When a nanosheet of Ge2PBr (biaxial strain ε_∥ = -1.2%) is calculated with DFT (PBEsol), the ionization potential (IP) is 5.51 eV. We ran revTPSS on YAuAs2 (No. 129) and found that its electronic density of states near the Fermi level (within about 0.2 eV) is 0.293 states/eV per atom. When Mg2Mn9ZnO16 (No. 5) is calculated with PBE+U, the net magnetization is 0.18 μB/atom. We ran DFT (LDA) on ScGa2BP4 (Pm) and found that its m_e* is 0.46 m_e. When MnZn3 (No. 221) is calculated with SevenNet-0 (machine-learned potential) (remark: not the ground state), the Hill-averaged shear modulus G_H is 18.81 GPa, the Hill Young's modulus E_H is 51.94 GPa, the elastic constant C11 is 89.80 GPa, the elastic constant C12 is 63.53 GPa, the elastic constant C44 is 23.94 GPa and the VRH Poisson's ratio is 0.380. When BaSrHf2O6 (No. 44) (at a pressure of 20 GPa) is calculated with WC, the calculated VBM–CBM gap is 4.13 eV. When Cd3PAs (P-6m2) is calculated with DFT (PBEsol), the mean atomic volume is 25.1 Å³ per atom. When TlInTe3 (R3m) is calculated with PBE+D3(BJ), the formation energy is -0.14 eV per atom. We ran DFT (PBEsol) on Ca2H3PO6 (No. 189) (remark: doubtful: two programs disagree under PBEsol) and found that its lowest Γ-point phonon frequency excluding acoustic modes (imaginary reported as negative) is 71.69 1/cm and its birefringence Δn (n_e − n_o) is 0.037. When AuAlS2 (R3m) is calculated with DFT (PBE), the electronic density of states near the Fermi level (within about 0.2 eV) is 0.141 states/eV per atom. We ran MACE-MPA-0+D3(BJ) (machine-learned potential) on CuGaCl4 (C2/m) and found that its formation energy is -0.98 eV per atom. We ran GFN1-xTB (tight binding) on WNb3S7Se (No. 156) (under biaxial strain of -0.5% in the (0001) plane) and found that its mean atomic volume is 16.5 Å³ per atom. We ran GW (G0W0@LDA) on rock-salt potassium fluoride (uniaxial strain ε = -1% along [001]) and found that its calculated VBM–CBM gap is 10.22 eV. Measurements on unstrained KF (rocksalt, Fm-3m) find a band gap of 10.7 eV. We ran DFT (LDA) on yttrium monotelluride (YTe) (No. 225) (with the lattice vectors of LaTe) (remark: without LO-TO splitting) and found that its highest-frequency Γ mode without LO–TO splitting is 125 1/cm. We ran DFT (PBE) on HgMgSeTe (No. 25) and found that its lowest Γ-point phonon frequency excluding acoustic modes (imaginary reported as negative) is 28.91 1/cm. We ran PET-MAD-S 1.6 (machine-learned potential) on Al2PAs (R3m) (+2.4% biaxial strain in the (0001) plane, other dimensions held) and found that its lowest Γ-point phonon frequency excluding acoustic modes (imaginary reported as negative) is 92.96 1/cm. We ran MS2 on Pt6GeSi2 (No. 157) (at a pressure of 8 GPa) and found that its electronic density of states near the Fermi level (within about 0.2 eV) is 0.172 states/eV per atom. When Ba2TiSnO6 (No. 123) is calculated with revPBE, the calculated VBM–CBM gap is 2.00 eV. We ran PBE+D3(BJ) on InAlS3 (No. 8) and found that its calculated VBM–CBM gap is 1.14 eV. We ran r2SCAN+rVV10 on NbWSe4 (No. 187) and found that its electronic density of states near the Fermi level (within about 0.2 eV) is 0.439 states/eV per atom. When YSc2InN4 (No. 99) (under biaxial strain of -2.25% in the (001) plane) is calculated with DFT (r2SCAN), the lowest Γ-point phonon frequency excluding acoustic modes (imaginary reported as negative) is 111.5 1/cm. We ran DFT (LDA) on NaInSTe (No. 25) (remark: doubtful) and found that its electronic density of states near the Fermi level (within about 0.4 eV) is 0.389 states/eV per atom. We ran DFT (PBEsol) on CaMgBiF (No. 129) (remark: without LO-TO splitting) and found that its highest-frequency Γ mode without LO–TO splitting is 290 1/cm. When zinc-blende gallium monoarsenide (No. 216) is calculated with DFT (PBE), the mean atomic volume is 24.0 Å³ per atom. When it is measured, the volume is 22.59 Å³/atom (diffraction). We ran DFT (PBEsol) on ScNi6C2Te2 (No. 6) (under biaxial strain of -1.2% in the (100) plane) and found that its electronic density of states near the Fermi level (within about 0.4 eV) is 0.556 states/eV per atom, its energy relative to the unstrained structure is 1.663 meV atom⁻¹ and its avg. in-plane stress (+ = tension) is -1.585 GPa. We ran DFT (PBE) on PtCuAl (No. 107) (at a pressure of 3 GPa) and found that its electronic density of states near the Fermi level (within about 0.2 eV) is 0.363 states/eV per atom and its ⟨v_F⟩ is 8.226 10⁵ m/s. We ran MACE-MPA-0 (machine-learned potential) on a nanosheet of ZrSnSe4 (remark: without LO-TO splitting) and found that its highest-frequency Γ mode without LO–TO splitting is 205 1/cm. We ran DFT (LDA) on Sn7Si (P-43m) and found that its Hill-averaged shear modulus G_H is 30.60 GPa, its Hill Young's modulus E_H is 76.18 GPa, its elastic constant C11 is 79.28 GPa, its elastic constant C12 is 35.01 GPa and its elastic constant C44 is 38.01 GPa. We ran SevenNet-l3i5 (machine-learned potential) on TiSe (P63/mmc) (+2.4% biaxial strain in the (0001) plane, other dimensions held) and found that its energy relative to the unstrained structure is 12.97 meV atom⁻¹ and its avg. in-plane stress (+ = tension) is 4.612 GPa. When InGaAlP3 (No. 156) is calculated with GW (G0W0@PBE), the calculated minimum direct energy gap is 1.894 eV. When strontium tin oxide (SrSnO3) (No. 221) (at a pressure of 20 GPa) is calculated with DFT (PBEsol), the calculated VBM–CBM gap is 2.70 eV. In the lab, SrSnO3 (Pnma) at ambient pressure shows a band gap of 3.9 eV (powder, 295 K, UV-Vis-NIR reflectance). We ran DFT (LDA) on CuAu-ordered CGSe and found that its total-energy difference E − E(ordered I-42d) is 8.835 meV atom⁻¹.